[GGA-PBEsol] InGaAlP3 in P3m1, Cd substituting for In, under +1% of biaxial strain in the (0001) plane (on the ordered crystal's own axes), 1 in 4: unit cell dimension a = 3.995 Å, c = 9.678 Å, average nearest-neighbor distance at the 4-coordinate dopant site = 2.506 Å, ΔV/V (per-atom volumes) = 0.302 %
[GGA-PBE] Ba3ZrRu2O9 in P63/mmc, #194: unit cell dimension a = 5.838 Å, c = 14.40 Å [observed: a = 5.783, c = 14.251 Å (diffraction)]
[r²SCAN] Si4CGe3 in R3m, #160, indium dopant on a silicon site (next to 4 Ge), 25% In doping: unit cell dimension a = 3.749 Å, c = 39.42 Å, average nearest-neighbor distance at the 4-coordinate dopant site = 2.633 Å, ΔV/V (per-atom volumes) = 6.821 %
[r²SCAN] LaSc2S4I in P4/mmm: unit cell dimension a = 4.824 Å, c = 10.59 Å
[PBE+D3(BJ)] W2Mo2S7Se in Cm, #8, antimony dopant on a sulfur site (site 4 of 7), 1 out of 14: unit cell dimension a = 25.36 Å, lattice constant b = 3.174 Å, c = 5.495 Å, average nearest-neighbor distance at the 3-coordinate dopant site = 2.781 Å, ΔV/V (per-atom volumes) = 1.942 %
[GGA-PBE] Ba2TiNbO6 in P4/mmm, Cl substituting for O (next to 1 Nb and 1 Ti), 8.33% Cl: unit cell dimension a = 4.100 Å, c = 8.601 Å, average nearest-neighbor distance at the 2-coordinate dopant site = 2.468 Å, ΔV/V (per-atom volumes) = 6.074 %
[r²SCAN] ThNiIn in P31m, #157, aluminum dopant on an indium site, 1 out of 9: unit cell dimension a = 7.291 Å, c = 4.142 Å, average nearest-neighbor distance at the 12-coordinate dopant site = 3.028 Å, ΔV/V (per-atom volumes) = -1.037 %
[GGA-PBEsol] Ta5NbN6 in Cm, #8: unit cell dimension a = 10.36 Å, lattice constant b = 5.793 Å, c = 5.181 Å
[GGA-PBEsol] PtPdSi2 in P21/m, #11, arsenic dopant on a silicon site (site 1 of 2), at a (010) biaxial strain of -3% (ordered structure's axes), site fraction 1/16: unit cell dimension a = 5.376 Å, lattice constant b = 3.715 Å, c = 5.799 Å, average nearest-neighbor distance at the 8-coordinate dopant site = 2.644 Å, ΔV/V (per-atom volumes) = 0.783 %
[GGA-PBEsol] Nb6As5P in C2, Ge substituting for As (site 1 of 3), 1 in 15: unit cell dimension a = 4.846 Å, lattice constant b = 11.51 Å, c = 7.634 Å, average nearest-neighbor distance at the 6-coordinate dopant site = 2.625 Å, ΔV/V (per-atom volumes) = 0.021 %
[GGA-PBE] MgSnBi2 in R3m, #160: unit cell dimension a = 4.843 Å, c = 22.65 Å
[r²SCAN] YScTa2O8 in P2, #3: unit cell dimension a = 4.973 Å, lattice constant b = 5.685 Å, c = 5.201 Å, crystallographic density Dx = 7.054 g/cm^3, mean nearest-neighbour distance = 1.968 Å, conventional-cell β = 93.25 degrees